{"compound": "cubic gallium arsenide", "method": "DFT-PBEsol", "lattice constant a [Å]": 5.660, "density [g/cm³]": 5.298, "mean distance to the nearest neighbour [Å]": 2.451, "mean distance from As to its 4 nearest neighbours [Å]": 2.451, "lab value": "a = 5.65 Å (unstrained), density 5.32 g/cm³ (cubic, 298 K)"}
{"compound": "LaNi₂P₂", "space_group": "I4/mmm", "system": "Zn(Ni), substituted fraction x = 1/10", "method": "DFT-PBE", "lattice constant a [Å]": 3.932, "lattice constant c [Å]": 10.51, "mean distance from the doped site to its 4 nearest neighbours [Å]": 2.403, "change in volume per atom [%]": 4.719}
{"compound": "Na₄Br₃Cl", "space_group": "Pm3̄m", "method": "DFT-PBE", "lattice constant a [Å]": 5.966}
{"compound": "alpha-SnO", "space_group": "P4/nmm", "system": "H substituting for O, under -0.75% of biaxial strain in the (001) plane, 12.5% H", "method": "PBE+D3(BJ)", "lattice constant a [Å]": 3.808, "lattice constant c [Å]": 4.723, "mean distance from the doped site to its 4 nearest neighbours [Å]": 2.278, "change in volume per atom [%]": -1.259}
{"compound": "ZrPtSi", "space_group": "Pnma", "method": "DFT-PBE", "lattice constant a [Å]": 6.650, "lattice constant b [Å]": 3.924, "lattice constant c [Å]": 7.607, "lab value": "a = 6.597, b = 3.902, c = 7.54 Å (powder XRD, on the paper's own axes)"}
{"compound": "Ge₃SSeTe", "space_group": "P3m1", "system": "Bi(Ge) (next to 3 S), substituted fraction x = 1/12", "method": "DFT-PBEsol", "lattice constant a [Å]": 3.997, "lattice constant c [Å]": 10.02, "mean distance from the doped site to its 3 nearest neighbours [Å]": 2.770, "change in volume per atom [%]": 2.551}
{"compound": "InGa3Se4", "space_group": "P3m1", "system": "Zn substituting for Ga (site 3 of 3), 1 in 12", "method": "PBE+D3(BJ)", "lattice constant a [Å]": 3.854, "lattice constant c [Å]": 15.74, "mean distance from the doped site to its 4 nearest neighbours [Å]": 2.454, "change in volume per atom [%]": -1.270}
{"compound": "NbMoB4", "space_group": "P6/mmm", "system": "Hf substituting for Nb, 1 in 4", "method": "DFT-PBEsol", "lattice constant a [Å]": 3.082, "lattice constant c [Å]": 6.507, "mean distance from the doped site to its 12 nearest neighbours [Å]": 2.429, "change in volume per atom [%]": 0.917}
{"compound": "YGa₃", "space_group": "P6₃/mmc", "method": "DFT-PBEsol", "lattice constant a [Å]": 6.217, "lattice constant c [Å]": 4.475, "density [g/cm³]": 6.610, "mean distance to the nearest neighbour [Å]": 2.811, "shortest distance between two atoms [Å]": 2.750}
{"compound": "LaNiZn", "space_group": "P31m", "system": "Fe(Ni) (6-fold site), substituted fraction x = 1/9", "method": "DFT-PBEsol", "lattice constant a [Å]": 7.130, "lattice constant c [Å]": 3.892, "mean distance from the doped site to its 6 nearest neighbours [Å]": 2.537, "change in volume per atom [%]": 0.264}
{"compound": "BaHfSbBi", "space_group": "R3m", "method": "DFT-PBE", "lattice constant a [Å]": 4.405, "lattice constant c [Å]": 23.86, "density [g/cm³]": 8.033, "mean distance to the nearest neighbour [Å]": 3.108, "shortest distance between two atoms [Å]": 2.967}
{"compound": "Na₂CuO₂", "space_group": "Immm", "method": "DFT-PBE", "lattice constant a [Å]": 3.001, "lattice constant b [Å]": 4.549, "lattice constant c [Å]": 9.927, "density [g/cm³]": 3.469, "mean distance to the nearest neighbour [Å]": 2.132, "shortest distance between two atoms [Å]": 1.994}
{"compound": "SnGe₅", "space_group": "P3m1", "system": "In(Sn), substituted fraction x = 1/4", "method": "DFT-PBE", "lattice constant a [Å]": 4.170, "lattice constant c [Å]": 10.31, "mean distance from the doped site to its 4 nearest neighbours [Å]": 2.616, "change in volume per atom [%]": -0.271}
{"compound": "HfZr₂TiO₈", "space_group": "I4̄", "system": "Sb(Ti), substituted fraction x = 1/4", "method": "DFT-PBEsol", "lattice constant a [Å]": 5.033, "lattice constant c [Å]": 10.38, "mean distance from the doped site to its 4 nearest neighbours [Å]": 2.026, "change in volume per atom [%]": 1.072}
{"compound": "Ga₅P₄As", "space_group": "I4̄", "system": "Sb(As), substituted fraction x = 1/4", "method": "DFT-PBE", "lattice constant a [Å]": 8.812, "lattice constant c [Å]": 5.575, "mean distance from the doped site to its 4 nearest neighbours [Å]": 2.605, "change in volume per atom [%]": 1.187}
{"compound": "Mo₄S₅Se₃", "space_group": "P3m1", "system": "As(S) (site 3 of 5), doped with 5% arsenic", "method": "r²SCAN+D3(BJ)", "lattice constant a [Å]": 3.227, "lattice constant c [Å]": 24.98, "mean distance from the doped site to its 3 nearest neighbours [Å]": 2.528, "change in volume per atom [%]": -0.195}
{"compound": "stishovite (silica)", "space_group": "P4₂/mnm", "system": "-3.6% biaxial strain in the (001) plane", "method": "DFT-PBE", "lattice constant a [Å]": 4.081, "lattice constant c [Å]": 2.749, "lab value": "unstrained SiO2 (P42/mnm): a = 4.179, c = 2.665 Å (powder)"}
{"compound": "Ti₂PdAu", "space_group": "Pmm2", "method": "DFT-PBEsol", "lattice constant a [Å]": 2.760, "lattice constant b [Å]": 4.617, "lattice constant c [Å]": 4.901}
{"compound": "AuSn₂In₂", "space_group": "C2", "system": "Ag(Au) (site 1 of 2), substituted fraction x = 1/6", "method": "DFT (r2SCAN)", "lattice constant a [Å]": 6.525, "lattice constant b [Å]": 12.01, "lattice constant c [Å]": 6.427, "mean distance from the doped site to its 8 nearest neighbours [Å]": 2.899, "change in volume per atom [%]": 0.252}
{"compound": "argutite (germanium dioxide)", "system": "N(O), substituted fraction x = 1/16", "method": "DFT (r2SCAN)", "lattice constant a [Å]": 4.424, "lattice constant c [Å]": 2.880, "mean distance from the doped site to its 3 nearest neighbours [Å]": 1.919, "change in volume per atom [%]": 0.961}
{"compound": "Ta₂GeSe", "space_group": "Imm2", "method": "DFT-PBE", "lattice constant a [Å]": 3.434, "lattice constant b [Å]": 3.549, "lattice constant c [Å]": 11.64, "density [g/cm³]": 12.02, "mean distance to the nearest neighbour [Å]": 2.626, "mean distance from Ta to its 6 nearest neighbours [Å]": 2.639}
{"compound": "HfZr₂Ti₃N₆", "space_group": "C2/m", "method": "DFT-PBEsol", "lattice constant a [Å]": 10.31, "lattice constant b [Å]": 3.103, "lattice constant c [Å]": 8.764, "density [g/cm³]": 7.720, "mean distance to the nearest neighbour [Å]": 2.127, "β of the conventional cell [°]": 115.4}
{"compound": "W3S5Se", "space_group": "Cm", "method": "PBE+D3(BJ)", "lattice constant a [Å]": 12.37, "lattice constant b [Å]": 3.178, "lattice constant c [Å]": 9.561}
{"compound": "B20 RhSi", "space_group": "P213", "system": "Ga substituting for Si, 1 in 16", "method": "DFT-PBE", "lattice constant a [Å]": 4.730, "mean distance from the doped site to its 7 nearest neighbours [Å]": 2.590, "change in volume per atom [%]": 0.709}
{"compound": "NiPd₂Co", "space_group": "P6̄m2", "method": "DFT-PBE", "lattice constant a [Å]": 2.698, "lattice constant c [Å]": 8.491, "density [g/cm³]": 10.25, "mean distance to the nearest neighbour [Å]": 2.626, "mean distance from Pd to its 12 nearest neighbours [Å]": 2.665}
{"compound": "hcp nickel", "space_group": "P6₃/mmc", "method": "DFT-PBE", "lattice constant a [Å]": 2.482, "lattice constant c [Å]": 4.087, "density [g/cm³]": 8.939, "mean distance to the nearest neighbour [Å]": 2.482, "shortest distance between two atoms [Å]": 2.482, "lab value": "a = 2.495, c = 4.088 Å (α, hcp, 298 K); Ni (Fm-3m): density 8.8 g/cm³"}
{"compound": "WCrO₆", "space_group": "P4/mmm", "method": "DFT-PBE", "remark": "doubtful", "lattice constant a [Å]": 5.266, "lattice constant c [Å]": 3.761, "density [g/cm³]": 5.285, "mean distance to the nearest neighbour [Å]": 1.838, "mean distance from Cr to its 6 nearest neighbours [Å]": 1.835}
{"compound": "Ag5Zn8", "space_group": "I-43m", "system": "Mg substituting for Zn (12-fold site), 1 in 16", "method": "DFT-PBEsol", "lattice constant a [Å]": 9.260, "mean distance from the doped site to its 12 nearest neighbours [Å]": 2.849, "change in volume per atom [%]": 1.077}
{"compound": "CsCl-type BeNi", "method": "DFT-PBEsol", "lattice constant a [Å]": 2.584, "density [g/cm³]": 6.518, "mean distance to the nearest neighbour [Å]": 2.238, "shortest distance between two atoms [Å]": 2.238, "lab value": "a = 2.616 Å (CsCl type), density 6.252 g/cm³ (X-ray density)"}
{"compound": "Si₅C₃Ge₂", "space_group": "I4̄m2", "method": "DFT (r2SCAN)", "lattice constant a [Å]": 3.360, "lattice constant c [Å]": 24.67}
{"compound": "NbW2CrP2", "space_group": "P4mm", "method": "DFT-PBE", "lattice constant a [Å]": 3.182, "lattice constant c [Å]": 8.660}
{"compound": "MnP-type platinum silicide", "method": "DFT-PBE", "lattice constant a [Å]": 5.657, "lattice constant b [Å]": 3.636, "lattice constant c [Å]": 5.978, "density [g/cm³]": 12.06, "mean distance to the nearest neighbour [Å]": 2.437, "shortest distance between two atoms [Å]": 2.437, "lab value": "a = 5.61, b = 3.6, c = 5.95 Å (powder, X-ray diffraction, on the paper's own axes), density 12.4 g/cm³ (orthorhombic, 298 K)"}